crystal & symmetry & case & lab value & theory & remark & result \\
\hline
InFeRh4Al2 & P4/mmm & - & - & DFT-LDA & not the ground state; doubtful: it includes the strain energy of another functional's geometry & ΔE_f -0.6 eV/atom \\
C3S8 & P-1 & at 1 GPa & C3S8 (P-1) at ambient pressure: volume = 20.98 Å³/atom (diffraction) & r2SCAN+D3(BJ) & - & cell volume per atom 19 Å^3/atom \\
InGaFe6 & P4/mmm, No. 123 & - & - & PBEsol+DMFT & - & largest paramagnetic-state d-shell local moment at long times 2.076 Bohr magnetons; largest instantaneous d-electron local moment 2.466 Bohr magnetons \\
In2Zn2As2SeS & Pm, No. 6 & +3.38% shear strain between [100] and [010] & - & DFT (PBEsol) & - & reflectivity R(λ = 589 nm) 33.86 %; RI at 589 nm 3.678; k (589 nm) 0.600; RI at 193 nm 1.588; k (193 nm) 2.193 \\
AlCuNiSc & P-3m1, No. 164 & - & - & DFT (r2SCAN) & - & density ρ 5.440 g/cm3; average nearest-neighbor distance 2.501 Å; lattice constant a 4.126 Å; unit-cell parameter c 8.039 Å; average nearest-neighbor distance at the 14-coordinate Sc site 2.891 Å \\
double perovskite MoZnBa2O6 & - & - & - & AM05 & doubtful: it includes the strain energy of another functional's geometry & ΔE_f -2.3 eV/atom \\
Na3CrI6 & P-31c & - & - & DFT (r2SCAN) & - & ΔE_f -1.3 eV/atom \\
Ni3FeS4 & P-43m, No. 215 & - & - & DFT (PBEsol) & - & v_L (polycrystal) 4.437 km/s; polycrystalline shear wave velocity 2.461 km/s; Debye characteristic temperature from elastic data 324.0 K \\
Cu16RuCo & C2/m, No. 12 & - & - & DFT (r2SCAN) & - & electronic DOS in a window of about ±0.4 eV centered on the Fermi energy 0.455 states/eV per atom; electron spin polarization in an energy window around E_F -14.12 %; maximum spin magnetic moment on a single atom 1.852 Bohr magnetons \\
Rh5Fe3 & P4/mmm, No. 123 & - & - & PET-OMat-S (machine-learned potential) & - & cell volume per atom 13 Å^3/atom \\
C10H6Ga2F4N4 & C2/m, No. 12 & +3% uniaxial strain along [001] & - & HSE06+D3(BJ) & - & electron effective mass 3.22 m_0 \\
ZnTe & F-43m, No. 216 & +2.4% shear strain between [110] and [001] & unstrained ZnTe (cubic, F-43m): band gap = 2.28 eV (300 K, direct) & r2SCAN+SOC & - & calculated minimum direct band gap 1.387 eV \\
FeAu2In & Pmmm & -1.5% uniaxial strain along [100] & - & PBEsol+DMFT & - & largest paramagnetic-state d-shell local moment at long times 2.408 Bohr magnetons; largest instantaneous d-electron local moment 2.620 Bohr magnetons \\
Hf3MgN & Pm-3m, No. 221 & - & - & DFT (PBEsol) & - & incompressibility 149 GPa \\
InAlK2Sb2 & Cm, No. 8 & - & - & DFT (r2SCAN) & - & Voigt–Reuss–Hill shear modulus 9.66 GPa; Young's modulus (Voigt–Reuss–Hill average) 25.51 GPa; Hill-averaged Poisson ratio 0.321; v_L (polycrystal) 3.147 km/s; polycrystalline shear wave velocity 1.615 km/s \\
GaRuF6 & R-3, No. 148 & - & - & r2SCAN-L & - & net magnetization 0.1 μB per atom \\
LiKRbAs & P2_1/m, No. 11 & - & - & DFT (r2SCAN) & - & calculated minimum direct band gap 1.307 eV \\
Ga4AlNAs4 & R3m, No. 160 & - & - & PET-MAD-S 1.6 (machine-learned potential) & without LO-TO splitting & highest Γ-point phonon frequency 594 cm-1 \\
Al2Au5Ca2 & P4/mmm, No. 123 & - & - & BLYP & doubtful & electronic DOS in a window of about ±0.2 eV centered on the Fermi energy 0.486 states/eV per atom \\
GaKS2 & I-42d, No. 122 & - & - & hybrid DFT (HSE06) & - & cell volume per atom 25 Å^3/atom \\
COS & R3m & - & - & r2SCAN+rVV10 & - & cell volume per atom 20 Å^3/atom \\
In4AuAg2 & C2/m, No. 12 & on the lattice of Pd2AuIn4 & - & AM05 & - & electronic DOS in a window of about ±0.2 eV centered on the Fermi energy 0.348 states/eV per atom \\
BiSb3SeTe5 & - & sheet, +4% uniaxial strain in its plane, at right angles to a shortest lattice vector, other dimensions held & - & DFT (PBEsol) & doubtful & VBM depth below vacuum 5.0 eV \\
PdLa4O7 & C2/m, No. 12 & -0.5% uniaxial strain along [001] & - & DFT (r2SCAN) & - & strain energy 0.184 meV/atom; stress along the uniaxial loading direction (positive for tension) -0.607 GPa \\
C22H2F10O2S3 & P-1, No. 2 & - & - & SevenNet-l3i5+D3(BJ) (machine-learned potential) & - & ΔE_f -0.5 eV/atom \\
BiPt3Sb2 & Cmcm, No. 63 & - & - & DFT (r2SCAN) & - & electronic DOS in a window of about ±0.4 eV centered on the Fermi energy 0.437 states/eV per atom \\
Sr2SnTe3 & P-3m1 & on the lattice of Ca2SnTe3 & - & GW (G0W0@r2SCAN) & - & calculated minimum direct band gap 2.018 eV \\
Bi4STe5 & Cm & - & - & MACE-MPA-0+D3(BJ) (machine-learned potential) & - & incompressibility 37 GPa \\
Ni4FePd4 & I4/mmm, No. 139 & - & - & DFT (r2SCAN) & - & calculated energy gap 0.0 eV \\
ZrCdSi2O7 & C2, No. 5 & - & - & MACE-MPA-0 (machine-learned potential) & - & Voigt–Reuss–Hill shear modulus 38.06 GPa; Young's modulus (Voigt–Reuss–Hill average) 104.4 GPa; Hill-averaged Poisson ratio 0.372; v_L (polycrystal) 6.527 km/s; polycrystalline shear wave velocity 2.951 km/s; Debye characteristic temperature from elastic data 423.1 K \\
titanite-type CaGe2O5 & C2/c, No. 15 & at 16 GPa & - & HSE06+BSE & - & reflectivity R(λ = 589 nm) 10.26 %; RI at 589 nm 1.942 \\
Pt5TiP & P4/mmm, No. 123 & +3% biaxial strain in the (001) plane & - & OFR2 & - & electronic DOS in a window of about ±0.2 eV centered on the Fermi energy 0.666 states/eV per atom; strain energy 24.20 meV/atom; mean in-plane stress (negative in compression) 8.088 GPa \\